When SrZnSi3 (No. 107) is calculated with PET-MAD-S 1.6 (machine-learned potential) (remark: without LO-TO splitting), the top optical phonon is 348 cm-1.

When Ga2TeSe (No. 187) is calculated with PBEsol+D3 (remark: without LO-TO splitting), the top optical phonon is 305 cm-1.

We ran PBE+D3(BJ) on P4SeS5 (No. 8) (1 GPa) (remark: without LO-TO splitting) and found that its top optical phonon is 435 cm-1.

In the lab, Si0.5Ge0.5 (diamond-type random alloy, Fd-3m) shows a highest zone-centre phonon of 490 cm⁻¹ (film, 300 K, Raman scattering). When zinc blende SiGe is calculated with r2SCAN (remark: without LO-TO splitting), the top optical phonon is 417 cm-1.